Calculated properties

Task: estimate the DFT-PBEsol result for Ta<sub>3</sub>ZrC<sub>4</sub> [P-6m2, No. 187].
Answer: average volume per atom 11.3 Å3/atom

Q: What does DFT (LDA) give for KRbMg<sub>3</sub>GeP<sub>4</sub> [P2, No. 3] (ε_[001] = -2.4%, uniaxial)?
A: The average volume per atom is 23.5 Å3/atom.

Task: estimate the r²SCAN+rVV10 result for V2NiSi2 [Immm].
Answer: average volume per atom 12.4 Å3/atom

Experimentally, unstrained Ba2Bi3 (Immm) has a volume of 38.43 Å³/atom (293 K, diffraction).
Q: What does DFT-HSE06 give for Ba<sub>2</sub>Bi<sub>3</sub> [Immm, No. 71] (-1% biaxial strain parallel to (001))?
A: The average volume per atom is 38.3 Å3/atom.

Q: What does DFT-HSE06 give for Cs2VF4 [I4/mmm]?
A: The average volume per atom is 19.5 Å3/atom.

Task: estimate the MACE-MPA-0+D3(BJ) (machine-learned potential) result for BiAsSe<sub>3</sub> [R3m, No. 160] (1 GPa).
Answer: average volume per atom 24.7 Å3/atom

Task: estimate the MACE-MPA-0 (machine-learned potential) result for Ta<sub>3</sub>MoSi<sub>2</sub>C<sub>2</sub> [P3m1, No. 156].
Answer: average volume per atom 13.4 Å3/atom

Q: What does DFT-HSE06 give for V<sub>3</sub>Fe [Pm-3n, No. 223] (-1.5% biaxial strain parallel to (001))?
A: The average volume per atom is 11.8 Å3/atom.

Q: What does optPBE-vdW give for CaGaSi [Pmmm, No. 47]?
A: The average volume per atom is 21.8 Å3/atom.

Q: What does DFT-r2SCAN give for ordered PtAl<sub>0.25</sub>Ga<sub>0.75</sub>Ge [P-43m, No. 215] (ε_[001] = +1%, uniaxial)?
A: The average volume per atom is 17.6 Å3/atom.

Q: What does r²SCAN-L give for AuGeAs<sub>2</sub> [C2/m, No. 12] (5 GPa)?
A: The average volume per atom is 19.4 Å3/atom.

Q: What does OFR2 give for ordered Sn<sub>0.375</sub>Ge<sub>0.25</sub>Si<sub>0.375</sub> [P3m1, No. 156] (1 GPa)?
A: The average volume per atom is 25.2 Å3/atom.